Calculated properties

MgS (magnesium sulphide) (P3m1, trigonal) by GGA-PBE → volume 23.1 Å³ per atom; vs observed: MgS (Fm-3m): volume = 17.61 Å³/atom (diffraction)
Mg₂Cd₃O₅ (I4̄m2, tetragonal) by PBE+D3(BJ) → volume 14.8 Å³ per atom
rutile stannic oxide (P4₂/mnm, tetragonal) by GGA-PBEsol → volume 12.1 Å³ per atom; vs observed: volume = 11.92 Å³/atom (diffraction)
delta′-dititanium nitride (I4₁/amd, tetragonal), at 2.5 GPa by GGA-PBE → volume 12.6 Å³ per atom; vs observed: Ti2N (I41/amd) at ambient pressure: volume = 12.58 Å³/atom (diffraction)
Zn₄S₃Se (P3m1, trigonal) by LDA → volume 19.3 Å³ per atom
PdCrO₂ (C2/m, monoclinic) by SevenNet-l3i5 (machine-learned potential) → volume 11.8 Å³ per atom
Pb₃Sn₃STe₅ (Pmmm, orthorhombic) by SevenNet-0 (machine-learned potential) → volume 32.9 Å³ per atom
BaSrZr₂O₆ (Cmcm, orthorhombic) by GGA-PBE → volume 14.7 Å³ per atom
Cs2La2Sb2O (Imm2) by GGA-PBE → volume 35.9 Å³ per atom
In₂PAs (P4̄m2, tetragonal), at 4 GPa by TPSS → volume 26.1 Å³ per atom
Nb2MoO6 (P42/mnm), -0.75% uniaxial strain along [001] by PET-OMat-S (machine-learned potential) (remark: doubtful: it relaxed to a cell whose proportions differ from the given one's by over 8%) → volume 12.5 Å³ per atom
Al₁₂PbSn (P4/mmm, tetragonal), at 6 GPa by MACE-MPA-0 (machine-learned potential) → volume 29.6 Å³ per atom
D023 ZrAl3 (I4/mmm), at 15 GPa by EAM (force field) → volume 16.1 Å³ per atom; vs observed: ZrAl3 (I4/mmm) at ambient pressure: volume = 17.26 Å³/atom (diffraction)
In2Al4N3Sb3 (P3m1), at 4 GPa by r²SCAN+rVV10 → volume 17.7 Å³ per atom
YScAlN₃ (Imm2, orthorhombic), +2.4% uniaxial strain along [001] by r²SCAN → volume 11.8 Å³ per atom
PbCaZr₂O₆ (P4/mmm, tetragonal) by LAK → volume 14.5 Å³ per atom